First-principles data

* Cd2ZnSe2Te (space group I-4m2): PET-OMat-S (machine-learned potential) volume 29.7 Å3/atom
* Ca6Ni3PdRh2 (space group Immm): PET-OMat-S (machine-learned potential) polycrystalline transverse sound velocity 1.732 km s⁻¹, Debye temperature Θ_D from the average sound velocity 213.2 K
* Cr2RhAu5 (space group I4/mmm): rVV10 magnetization M 1.01 μB/atom
* CsAg2F3 (space group Immm): HSE06 lowest zone-center optical phonon frequency (negative if imaginary) 39.45 cm-1
* Pb5S2Se2Te (space group R3m), +1% uniaxial strain along [0001]: MACE-MPA-0 (machine-learned potential) (remark: without LO-TO splitting) highest Γ-point phonon frequency 235 cm-1
* In5GaN6 (space group P3m1): r²SCAN theoretical VBM–CBM gap 0.18 eV
* BiNbO4 (bismuth orthoniobate) (space group Cmc2_1): HISS volume 13.7 Å3/atom; vs experiment: BiNbO4 (P-1): volume 13.55 Å³/atom (diffraction)
* Co2Ir (space group P-6m2): PBEsol (remark: not the ground state) lowest zone-center optical phonon frequency (negative if imaginary) 64.08 cm-1
* OsIr3 (space group Cmmm): HSEsol+SOC volume 13.7 Å3/atom
* Zn5S2Se2Te (space group R3m), +1.5% biaxial strain in the (10-10) plane: SG4 volume 22.5 Å3/atom
* Zr3Sc2Zn (space group P4/mmm): HSE06 mean density of states in a window of roughly ±0.2 eV centred on E_F 0.946 states/eV per atom
* CsGeP (space group P3m1): HSE06 theoretical VBM–CBM gap 0.73 eV
* Ge8Si7C (space group R3m): PET-OMAD-S (machine-learned potential) ΔH_f 0.16 eV per atom
* Nb2PtNi (space group P4/mmm): PBEsol volume 14.9 Å3/atom
* Y3Sc2InN6 (space group C2/m), +2.4% uniaxial strain along [010]: PBEsol (remark: doubtful) average high-frequency dielectric constant 10.37, n_∞ (orientational average) 3.220
* V4WRu (space group Cmmm): HSEsol (remark: without LO-TO splitting) highest Γ-point phonon frequency 362 cm-1
* AgInSe2 (AISe) (space group R-3m), ε_biax = +1.5% in the (11-20) plane: MACE-MPA-0 (machine-learned potential) (remark: without LO-TO splitting) highest Γ-point phonon frequency 140 cm-1; vs experiment: unstrained AgInSe2 (I-42d): highest zone-centre phonon 219 cm⁻¹ (single crystal, polarised far-infrared reflectivity at room temperature)
* MgCdTe2 (space group R3m), uniaxial [0001] strain of -2%: BEEF-vdW theoretical VBM–CBM gap 1.23 eV
* In2GaAl2N5 (space group R3m), uniaxial [1-100] strain of +2%: LDA theoretical lowest direct band-gap energy E_dir 0.810 eV
* TaAgAl (space group I4mm): PBEsol elastic stiffness c13 125.8 GPa, elastic stiffness c33 173.0 GPa, elastic stiffness c44 86.21 GPa, directionally averaged bare plasma frequency 4.152 eV, ω_p (basal plane) 4.384 eV, Drude ħω_p (c-axis component) 3.646 eV
* NbCoNiAl (space group F-43m), at 3 GPa: mBEEF magnetization M 0.41 μB/atom
* K2Au2SeS (space group Pmc2_1): PBEsol ΔH_f -0.70 eV per atom
* NiP2 (nickel diphosphide) (space group Pnnm), constrained to the NiAs2 lattice: PBEsol mean density of states in a window of roughly ±0.2 eV centred on E_F 0.411 states/eV per atom
* GaAlB2P4 (space group Amm2), on the lattice of GaAlB2As4: vdW-DF2 theoretical VBM–CBM gap 0.83 eV
* Gd3AlC (space group Pm-3m), -1.2% biaxial strain in the (001) plane: SevenNet-0 (machine-learned potential) lowest zone-center optical phonon frequency (negative if imaginary) 54.66 cm-1
* ReCoGe (space group P6_3/mmc): HISS (remark: doubtful: the result may have an error that comes from the set-up or the analysis; without LO-TO splitting) highest Γ-point phonon frequency 282 cm-1
* Ca2PdZn2 (space group Immm): HSE06 bulk elastic modulus 46 GPa
* TaTiSi4 (space group Amm2): PET-OMat-S (machine-learned potential) ΔH_f -0.44 eV per atom
* PbSi2CGe2 (space group P3m1): HSE06 bulk elastic modulus 85 GPa
* MgTi4AlC2 (space group P-6m2): SOGGA ΔH_f -0.62 eV per atom
* Zr8Co2NiPd (space group P422): r²SCAN volume 18.7 Å3/atom
* SrPdBi2O6 (space group R3): SevenNet-l3i5 (machine-learned potential) (remark: doubtful: the cell is unstable against strain in DFT) bulk elastic modulus 100 GPa